Simulation summary

In<sub>4</sub>AlGaN<sub>6</sub> (Pm), +2% uniaxial strain along [100]; PET-OMat-S (machine-learned potential) (remark: without LO-TO splitting); highest Γ-point phonon frequency 644 cm-1
CoAl (P2<sub>1</sub>3); HSE06 hybrid DFT (remark: without LO-TO splitting); highest Γ-point phonon frequency 430 cm-1
Zr<sub>2</sub>PdSi<sub>2</sub> (Immm); DFT (PBEsol) (remark: without LO-TO splitting); highest Γ-point phonon frequency 444 cm-1
ScZrTi<sub>2</sub>P<sub>2</sub> (I4mm); r2SCAN meta-GGA (remark: without LO-TO splitting); highest Γ-point phonon frequency 364 cm-1
Pt<sub>3</sub>Au<sub>2</sub> (P-3m1), +1% biaxial strain in the (11-20) plane; EAM (force field) (remark: without LO-TO splitting); highest Γ-point phonon frequency 146 cm-1
LaCuO<sub>2</sub> (P6<sub>3</sub>/mmc); SevenNet-0 (machine-learned potential) (remark: without LO-TO splitting); highest Γ-point phonon frequency 737 cm-1; vs measured: LaCuO2 (3-layer polytype, R-3m): highest zone-centre phonon = 652 cm⁻¹ (powder, Raman)
MoBr3 (R-3c); PBE0 (remark: not the ground state; without LO-TO splitting); highest Γ-point phonon frequency 220 cm-1
Sn6SSeTe4 (P3m1, trigonal); rVV10 (remark: without LO-TO splitting); highest Γ-point phonon frequency 181 cm-1
L21 TaNi<sub>2</sub>Ga; HSE06 hybrid DFT (remark: without LO-TO splitting); highest Γ-point phonon frequency 198 cm-1
Ba<sub>2</sub>LaTaO<sub>6</sub> (C2/m), at 2.5 GPa; PET-MAD-S 1.6 (machine-learned potential) (remark: without LO-TO splitting); highest Γ-point phonon frequency 783 cm-1
rock-salt RbI; DFT (PBEsol) (remark: without LO-TO splitting); highest Γ-point phonon frequency 74 cm-1; vs measured: RbI (Fm-3m): highest zone-centre phonon = 76 cm⁻¹ (film, far-infrared transmission)
IrIn<sub>2</sub> (Fm-3m); SevenNet-0 (machine-learned potential) (remark: without LO-TO splitting); highest Γ-point phonon frequency 129 cm-1
Nb<sub>2</sub>RuNiSn<sub>2</sub> (I-42d); r2SCAN meta-GGA (remark: without LO-TO splitting); highest Γ-point phonon frequency 248 cm-1
Cs2Mg2Si2O7 (P-31m); MACE-MPA-0 (machine-learned potential) (remark: without LO-TO splitting); highest Γ-point phonon frequency 838 cm-1
Cd<sub>2</sub>Zr<sub>3</sub>O<sub>8</sub> (C2/m); r2SCAN meta-GGA (remark: without LO-TO splitting); highest Γ-point phonon frequency 658 cm-1
WSi (P2<sub>1</sub>3); r2SCAN meta-GGA (remark: without LO-TO splitting); highest Γ-point phonon frequency 445 cm-1
Au2ZnSiO4 (I-4), on the lattice of Ag2ZnSiO4; SevenNet-l3i5 (machine-learned potential) (remark: without LO-TO splitting); highest Γ-point phonon frequency 854 cm-1
Mg<sub>3</sub>Pt<sub>3</sub>Ge (R-3m); DFT (PBEsol) (remark: without LO-TO splitting); highest Γ-point phonon frequency 354 cm-1
SrCa<sub>4</sub>CdS<sub>6</sub> (C2/m); PET-OMAD-S (machine-learned potential) (remark: without LO-TO splitting); highest Γ-point phonon frequency 266 cm-1
BaCa<sub>3</sub>Si<sub>8</sub> (R32); r2SCAN meta-GGA (remark: without LO-TO splitting); highest Γ-point phonon frequency 439 cm-1
RhPdAs (P4/nmm); PET-MAD-S 1.6 (machine-learned potential) (remark: without LO-TO splitting); highest Γ-point phonon frequency 293 cm-1
GaAlAsSb (R3m), +3% shear strain between [11-20] and [0001]; PET-OMat-S (machine-learned potential) (remark: without LO-TO splitting); highest Γ-point phonon frequency 352 cm-1
B1 InSe, +2.25% biaxial strain in the (001) plane, other dimensions held; DFT (PBEsol) (remark: without LO-TO splitting); highest Γ-point phonon frequency 104 cm-1; vs measured: unstrained InSe (γ (3R), R3m): highest zone-centre phonon = 225 cm⁻¹ (single crystal, A1 nonpolar mode, Raman scattering)
SrAg<sub>2</sub>Se<sub>2</sub> (P-3m1); HISS+SOC (remark: without LO-TO splitting); highest Γ-point phonon frequency 164 cm-1
BaCaAsF (P4/nmm); DFT-LDA (remark: without LO-TO splitting); highest Γ-point phonon frequency 262 cm-1
NiSi (P4/nmm), on the lattice of PdSi; HSEsol+SOC (remark: without LO-TO splitting); highest Γ-point phonon frequency 295 cm-1; vs measured: NiSi (Pnma): highest zone-centre phonon = 398 cm⁻¹ (film, Raman scattering at room temperature)
Pb<sub>3</sub>Sn<sub>3</sub>S<sub>4</sub>Se<sub>2</sub> (P3m1); r2SCAN meta-GGA (remark: without LO-TO splitting); highest Γ-point phonon frequency 234 cm-1
La<sub>2</sub>AsTe (R-3m), +0.5% biaxial strain in the (11-20) plane; DFT-LDA (remark: without LO-TO splitting); highest Γ-point phonon frequency 182 cm-1
NbRh2Al (Fm-3m); vdW-DF3-opt1 (remark: without LO-TO splitting); highest Γ-point phonon frequency 274 cm-1
NiPdAu<sub>2</sub>Sn<sub>8</sub> (I4/mmm); r2SCAN meta-GGA (remark: without LO-TO splitting); highest Γ-point phonon frequency 155 cm-1
CsRbMg<sub>2</sub>Bi<sub>2</sub> (P4mm); r2SCAN meta-GGA (remark: without LO-TO splitting); highest Γ-point phonon frequency 242 cm-1
Hf<sub>3</sub>PtSe<sub>8</sub> (P-3m1), +1.6% biaxial strain in the (0001) plane, other dimensions held; HSE06+D3(BJ) (remark: without LO-TO splitting); highest Γ-point phonon frequency 245 cm-1